Calculated properties

## SrSn2Sb2As4 [P3m1]
r2SCAN results
bulk modulus: 42 GPa

## MgSn2P2 [P-3m1]
r2SCAN+rVV10 results
E_form: -0.27 eV per atom

## K8Pb2O7(O2) [P1]
HSE06 results
calculated min. direct gap: 2.64 eV
calculated band gap in the presence of spin-orbit coupling: 2.66 eV

## rhombohedral Hg
r2SCAN+rVV10 results
mean atomic volume: 24.9 Å3/atom
experiment: volume 23.35 Å³/atom (diffraction)

## K2BC3N3 [Fdd2]
r2SCAN results
magnetization M: 0.00 μB/atom

## Cu4Si3 [P-3m1]
r2SCAN results
mean atomic volume: 14.1 Å3/atom

## (100)-oriented Sr3Ca5Mn8O24 surface [Pm]
r2SCAN results
surface energy per unit area: 1.36 J/m²

## NbSi [Cmcm], non-spin-polarized
r2SCAN results
crystallographic density Dx: 6.55 g/cm^3
energy of cohesion: 6.16 eV per atom
total density of states (TDOS) at EF: 0.513 per eV per atom